DFT results

InGaAl2O6 (space group #146) by SevenNet-l3i5+D3(BJ) (machine-learned potential) → cell volume per atom 9.9 Å³ per atom
Co7PtPd6 (space group #123), at a pressure of 12 GPa by MACE-MPA-0 (machine-learned potential) → cell volume per atom 12.7 Å³ per atom
MgCl2 (space group #51) by PBE+D3(BJ) → cell volume per atom 22.7 Å³ per atom; vs experiment: MgCl2 (P-3m1): volume 22.68 Å³/atom (diffraction)
2H-SiC, (0001) in-plane biaxial strain of +0.5% by PET-OMat-S+D3(BJ) (machine-learned potential) → cell volume per atom 10.4 Å³ per atom; vs experiment: unstrained SiC (P63mc): volume 10.34 Å³/atom (diffraction)
ordered Sc0.75In0.25N (space group #65), uniaxial [001] strain of -2% by DFT-PBE → cell volume per atom 11.7 Å³ per atom
PbSi3Ge4 (space group Cm) by DFT-PBE → cell volume per atom 24.4 Å³ per atom
ordered CdS0.75Se0.25 (space group #38), uniaxial [010] strain of -1.5% by PET-OMat-S (machine-learned potential) → cell volume per atom 26.9 Å³ per atom
Ni3Si5As (space group #156) by DFT (LDA) → cell volume per atom 13.3 Å³ per atom
LiAlNb2O6 (space group #25), at a pressure of 4 GPa by MACE-MPA-0 (machine-learned potential) → cell volume per atom 11.7 Å³ per atom
Ga2Al2As3Bi (space group #6), (001) in-plane biaxial strain of +3% by DFT-PBE → cell volume per atom 27.2 Å³ per atom
SmH3O3 (space group #176) by DFT-PBE → cell volume per atom 9.5 Å³ per atom
tetragonal Sr3Ru2O7, uniaxial [110] strain of -1.5% by SevenNet-l3i5 (machine-learned potential) → cell volume per atom 13.5 Å³ per atom; vs experiment: unstrained Sr3Ru2O7 (I4/mmm): volume 12.96 Å³/atom (diffraction)
carobbiite (KF), (001) in-plane biaxial strain of +2.4% by DFT-r2SCAN → cell volume per atom 19.5 Å³ per atom; vs experiment: unstrained KF (Fm-3m): volume 19.11 Å³/atom (diffraction)
Fe9PtSn2 (space group #65) by DFT-PBEsol → cell volume per atom 12.8 Å³ per atom
TaSi4C5 (space group #156) by DFT-PBEsol → cell volume per atom 11.1 Å³ per atom
Ag2CuAl (space group #119) by EAM (force field) → cell volume per atom 15.8 Å³ per atom
LaPt3B (space group #191), (0001) in-plane biaxial strain of -1.6% by DFT-r2SCAN → cell volume per atom 17.4 Å³ per atom
TaCuAl2 (space group I4/mmm) by PET-OMat-S (machine-learned potential) → cell volume per atom 15.5 Å³ per atom
IrNiCu2 (space group #8) by DFT-PBEsol → cell volume per atom 11.9 Å³ per atom
Al2CS (space group #166), uniaxial [1-100] strain of +0.5% by SevenNet-l3i5 (machine-learned potential) → cell volume per atom 12.6 Å³ per atom
ordered HgS0.6Se0.4 (space group #160) by Stillinger-Weber (force field) → cell volume per atom 26.3 Å³ per atom
ordered Ta0.25Nb0.75P (space group #1), C2 configuration by DFT-r2SCAN → cell volume per atom 15.9 Å³ per atom
ZrSiC2 (space group #187) by DFT (LDA) → cell volume per atom 14.9 Å³ per atom
SrAl2TaO6 (space group #123), at a pressure of 2 GPa by DFT-PBEsol → cell volume per atom 9.8 Å³ per atom
InPtZn (space group #74), uniaxial [001] strain of +1.2% by DFT-PBEsol → cell volume per atom 16.8 Å³ per atom
BaTiS3 (space group #160) by DFT (LDA) → cell volume per atom 21.1 Å³ per atom; vs experiment: BaTiS3 (P63/mmc): volume 22.92 Å³/atom (diffraction)
ZrN (space group #194), uniaxial [0001] strain of +0.5% by DFT-r2SCAN → cell volume per atom 12.1 Å³ per atom; vs experiment: unstrained ZrN (Fm-3m): volume 11.99 Å³/atom (diffraction)
WSnO4 (space group #52), (100) in-plane biaxial strain of +1% by DFT-PBEsol → cell volume per atom 13.8 Å³ per atom; vs experiment: unstrained WSnO4 (Pnna): volume 13.65 Å³/atom (diffraction)
Sr2CoSn2O7 (space group #113) by PBE+U → cell volume per atom 17.2 Å³ per atom
CsRbFCl (space group #123) by DFT-PBEsol → cell volume per atom 33.2 Å³ per atom
ScBAs2 (space group P3m1) by DFT-r2SCAN → cell volume per atom 18.3 Å³ per atom
TlPbI3 (space group #63) by PET-MAD-S 1.6 (machine-learned potential) → cell volume per atom 42.2 Å³ per atom; vs experiment: volume 40.81 Å³/atom (diffraction)